Ca2ZnNBi (space group P4/mmm, tetragonal); r2SCAN; near-Fermi-level density of states (DOS, window half-width ≈ 0.4 eV): 0.121 states/eV per atom
Cr2Ti3Si3 (space group P6_3/mcm, hexagonal), neutral silicon vacancy (V_Si), 32-atom cell; r2SCAN (remark: doubtful: the average over energy may be far from the value at the Fermi level itself, and can even change the other way); near-Fermi-level density of states (DOS, window half-width ≈ 0.4 eV): 0.680 states/eV per atom
AgCuGa4 (space group P4/mmm), Pb substituting for Ag, 1 in 4; HSE12; near-Fermi-level density of states (DOS, window half-width ≈ 0.4 eV): 0.243 states/eV per atom
1T-silicon ditelluride, silicon-site gold (Au_Si), 5.56% Au; BEEF-vdW; near-Fermi-level density of states (DOS, window half-width ≈ 0.4 eV): 0.421 states/eV per atom
ZnCo2Ge (space group P4/mmm, tetragonal); r2SCAN; near-Fermi-level density of states (DOS, window half-width ≈ 0.4 eV): 0.563 states/eV per atom
Zr3HfP4 (space group P3m1, trigonal), neutral phosphorus vacancy (V_P) (site 2 of 4), 32-atom cell; HSE06; near-Fermi-level density of states (DOS, window half-width ≈ 0.4 eV): 0.296 states/eV per atom
V2LaSi2C (space group P4/mmm, tetragonal), neutral vanadium vacancy (Vac_V), 24-atom cell; HSE06 (remark: doubtful: the cells may be in different spin or electronic states, so their differences needn't come from the stated change); near-Fermi-level density of states (DOS, window half-width ≈ 0.4 eV): 0.281 states/eV per atom
Au5MgAs (space group P4/mmm, tetragonal); r2SCAN; near-Fermi-level density of states (DOS, window half-width ≈ 0.4 eV): 0.352 states/eV per atom
MgAg6Al (space group P4/mmm); optPBE-vdW; near-Fermi-level density of states (DOS, window half-width ≈ 0.4 eV): 0.282 states/eV per atom
TaIr (space group Pmma), Mo substituting for Ta (site 2 of 2), 1 in 12; r2SCAN; near-Fermi-level density of states (DOS, window half-width ≈ 0.4 eV): 0.695 states/eV per atom
Ni13Fe3 (space group P-6m2, hexagonal), nickel-site gold (Au_Ni) (next to 12 Ni), 1 in 39; r2SCAN; near-Fermi-level density of states (DOS, window half-width ≈ 0.4 eV): 0.768 states/eV per atom; spin polarization near the Fermi level: -62.56 %; total spin magnetic moment of the cell: 53.43 Bohr magnetons; maximum site-projected spin moment: 3.117 Bohr magnetons
Ag5IrCa6 (space group C2/m, monoclinic), silver-site palladium (Pd_Ag) (next to 8 Ca), 1 in 15; LDA; near-Fermi-level density of states (DOS, window half-width ≈ 0.4 eV): 0.540 states/eV per atom
AsS (space group C2/m); HSE06+D3(BJ); near-Fermi-level density of states (DOS, window half-width ≈ 0.4 eV): 0.031 states/eV per atom
Fe2LuSi2 (space group I4/mmm, tetragonal), neutral silicon vacancy (V_Si), 25-atom cell; PBEsol; near-Fermi-level density of states (DOS, window half-width ≈ 0.4 eV): 0.807 states/eV per atom; spin polarization near the Fermi level: -11.25 %; total spin magnetic moment of the cell: 5.383 Bohr magnetons; maximum site-projected spin moment: 1.546 Bohr magnetons
Pd5Pt3 (space group R-3m, rhombohedral); HSE03; near-Fermi-level density of states (DOS, window half-width ≈ 0.4 eV): 1.306 states/eV per atom
WCrN2 (space group Cm, monoclinic), tungsten-site niobium (Nb_W), 1 in 8; HSE06; near-Fermi-level density of states (DOS, window half-width ≈ 0.4 eV): 0.156 states/eV per atom; spin polarization near the Fermi level: -0.15 %; total spin magnetic moment of the cell: 0.883 Bohr magnetons; maximum site-projected spin moment: 3.019 Bohr magnetons
Al2CuMo5 (space group P-4m2, tetragonal); LDA; near-Fermi-level density of states (DOS, window half-width ≈ 0.4 eV): 0.623 states/eV per atom
CuAg6 (space group I4/mmm, tetragonal), neutral nitrogen at an interstitial site (N_i), 35-atom cell; r2SCAN; near-Fermi-level density of states (DOS, window half-width ≈ 0.4 eV): 0.269 states/eV per atom
ZnPd14Sc (space group P4/mmm, tetragonal); r2SCAN; near-Fermi-level density of states (DOS, window half-width ≈ 0.4 eV): 1.015 states/eV per atom
NiCo3As3S5 (space group R3, rhombohedral), cobalt-site zinc (Zn_Co), 1 in 6; r²SCAN+rVV10; near-Fermi-level density of states (DOS, window half-width ≈ 0.4 eV): 0.430 states/eV per atom
CuY2Mg2 (space group C2/c, monoclinic); HSE06; near-Fermi-level density of states (DOS, window half-width ≈ 0.4 eV): 0.649 states/eV per atom
Pt3Co (space group Pm-3m, cubic); HSE12; near-Fermi-level density of states (DOS, window half-width ≈ 0.4 eV): 0.471 states/eV per atom; spin polarization near the Fermi level: 1.88 %; maximum site-projected spin moment: 2.512 Bohr magnetons [lab value: ordered moment 1.64 μB (for Co, polarized neutron diffraction)]
La5AgPb3 (space group P63/mcm); PBEsol; near-Fermi-level density of states (DOS, window half-width ≈ 0.4 eV): 1.029 states/eV per atom
Ga3AgAu4Ba2 (space group P-4m2, tetragonal), gallium-site germanium (Ge_Ga) (4-fold site), 1 in 12; optB88-vdW; near-Fermi-level density of states (DOS, window half-width ≈ 0.4 eV): 0.487 states/eV per atom
Ga5MoSc2 (space group I4mm, tetragonal); LDA; near-Fermi-level density of states (DOS, window half-width ≈ 0.4 eV): 0.440 states/eV per atom
PdBa4SeI2 (space group P2/m, monoclinic); MS1; near-Fermi-level density of states (DOS, window half-width ≈ 0.4 eV): 0.675 states/eV per atom
Ti3NbN (space group R-3m); MS-B86bl; near-Fermi-level density of states (DOS, window half-width ≈ 0.4 eV): 0.641 states/eV per atom
Mg4SrGe3 (space group P4/mmm, tetragonal), strontium-site calcium (Ca_Sr), 1 in 4; optB88-vdW; near-Fermi-level density of states (DOS, window half-width ≈ 0.4 eV): 0.165 states/eV per atom
SrY3Co (space group R-3m), Zn substituting for Co, 1 in 7; r2SCAN; near-Fermi-level density of states (DOS, window half-width ≈ 0.4 eV): 1.196 states/eV per atom
CoMn2B2 (space group Cmmm, orthorhombic), manganese-site nickel (Ni_Mn), 25% Ni; LDA; near-Fermi-level density of states (DOS, window half-width ≈ 0.4 eV): 0.803 states/eV per atom; spin polarization near the Fermi level: -16.55 %; total spin magnetic moment of the cell: 7.617 Bohr magnetons; maximum site-projected spin moment: 1.614 Bohr magnetons
La2Zn2SiGe (space group C2221); SOGGA; near-Fermi-level density of states (DOS, window half-width ≈ 0.4 eV): 0.549 states/eV per atom; E_mix (ref. LaZnSi and LaZnGe, both I-4m2): 1.002 meV per atom
NbTiSc2Ge2 (space group P-4m2, tetragonal); r2SCAN; near-Fermi-level density of states (DOS, window half-width ≈ 0.4 eV): 0.685 states/eV per atom